First-principles data

NbTlK2O4 [I-42m, #121] was studied in PBEsol (remark: doubtful), where its conduction-band effective mass equals 1.08 mₑ.
Within PBEsol, Ti3Sb [Pm-3n, #223] is found to have a ΔE_f of -0.44 eV/atom.
Within LDA, BiSrCs [P4/nmm, #129] (pressurized to 2 GPa) is found to have an atomic volume of 41.7 Å^3/atom.
Within HSE06, ZrIrZn5 [P4/mmm] is found to have a DOS near E_F (about ±0.2 eV) of 0.202 states/eV per atom.
RuSc6Te2 [P-62m, #189] was studied in r2SCAN (remark: doubtful: the cells may differ in a second way, such as a distortion that only some of them made, so their differences needn't come from the stated change), where its DOS near E_F (about ±0.2 eV) equals 0.978 states/eV per atom.
In2Sr6O [Fm-3m, #225] was studied in r2SCAN+rVV10, where its atomic volume equals 33.2 Å^3/atom.
TiNiCo2 [P4/mmm] was studied in SCAN (remark: doubtful: it relaxed to a cell whose proportions differ from the given one's by over 8%), where its atomic volume equals 11.5 Å^3/atom.
Within r2SCAN+D3(BJ), C4H20Cl6Ir2O6 [P-1, #2] (pressurized to 2 GPa) (remark: doubtful) is found to have a conduction-band effective mass of 2.83 mₑ.
As measured, PdTe (P63/mmc) has a Debye temperature of 213 K (NiAs-type hexagonal, single crystal, calorimetric, low-temperature specific heat). Within r2SCAN, kotulskite (PdTe) is found to have a Debye temperature from elastic constants of 177.5 K.
Within r2SCAN, PbSrK2Si2O7 [P3, #143] is found to have an atomic volume of 16.8 Å^3/atom.
YTlSeTe [P-6m2] was studied in r2SCAN+rVV10, where its calculated bandgap energy equals 1.16 eV.
SbPS [P4/nmm, #129] (at the lattice parameters of SbPSe) was studied in r2SCAN, where its DOS near E_F (about ±0.2 eV) equals 0.337 states/eV per atom.
In the lab, unstrained MnTe (NiAs type, P63/mmc) shows an ordered moment of 5 μB (for Mn). Within MS-PBEl, zinc-blende MnTe (under biaxial strain of -1.5% in the (111) plane) is found to have a maximum atom-resolved spin moment of 4.443 μ_B.
Within LDA+U, W2SnO8 [P-3m1, #164] is found to have a harmonic mean of the directional hole effective masses of 2.843 mₑ.
TiNb2Mn3 [P4/mmm] was studied in vdW-DF, where its spin polarization P close to the Fermi level equals -8.90 % and its maximum atom-resolved spin moment equals 0.089 μ_B.
Within PBEsol, InAl2As3 [Imm2] (+2% uniaxial strain along [001]) (remark: without LO-TO splitting) is found to have a highest optical phonon frequency at Γ of 348 cm⁻¹.
Within PBEsol, SnGa3Zn4Sr2 [P-4m2, #115] (under biaxial strain of -2.4% in the (110) plane) is found to have a DOS near E_F (about ±0.2 eV) of 0.348 states/eV per atom, a strain energy of 8.053 meV/atom and a mean in-plane stress σ_∥ (positive = tensile) of -2.734 GPa.
CoRu3MoTi3 [P4mm, #99] (+3% (100) biaxial strain, out-of-plane dimension fixed) was studied in HSEsol, where its calculated bandgap energy equals 0.00 eV.
Within r2SCAN, Zn4Ag5W [P4/mmm, #123] is found to have a theoretical density of 10.46 g/cm³, a mean nearest-neighbor separation of 2.780 Å, a cell parameter a of 2.782 Å, a cell length c of 20.19 Å and a mean W-site bond distance (CN = 12) of 2.877 Å.
Al2AgS4 [P-42m, #111] (+1.5% (001) biaxial strain, out-of-plane dimension fixed) was studied in PET-OMat-S (machine-learned potential), where its strain energy equals 3.028 meV/atom and its mean in-plane stress σ_∥ (positive = tensile) equals 1.414 GPa.
Within r2SCAN, GaIn5As2Sb4 [Cm, #8] (under biaxial strain of +0.5% in the (010) plane) is found to have a largest As–ligand distance in the first coordination shell of 2.711 Å and a lattice strain perpendicular to the (010) planes of -0.322 %.
ordered Si0.5Ge0.5 [P-4m2, #115] (under biaxial strain of +1% in the (100) plane) was studied in B3LYP, where its calculated lowest direct bandgap equals 1.719 eV and its optical transition energy (median) equals 5.061 eV.
Mg3BeS4 [P-43m, #215] was studied in LDA, where its atomic volume equals 19.6 Å^3/atom.
Within r2SCAN, Ni6CoSb [P4/mmm, #123] (under biaxial strain of +1% in the (110) plane) is found to have an atomic volume of 11.8 Å^3/atom.